Simulation summary

Within r2SCAN meta-GGA, RuSiSe (P21/c) is found to have a formation enthalpy of -0.42 eV/atom. M-yttrium tantalate was studied in r2SCAN meta-GGA, where its formation enthalpy equals -3.56 eV/atom. Measurements on YTaO4 (C2/c) find a formation enthalpy of -2067 kJ/mol (powder, 298 K, oxide melt solution calorimetry). Within r2SCAN+U, MnAlNbO5 (P-1) is found to have a formation enthalpy of -2.86 eV/atom. Ni2PtSn4 (R-3m) was studied in r2SCAN meta-GGA, where its formation enthalpy equals -0.31 eV/atom.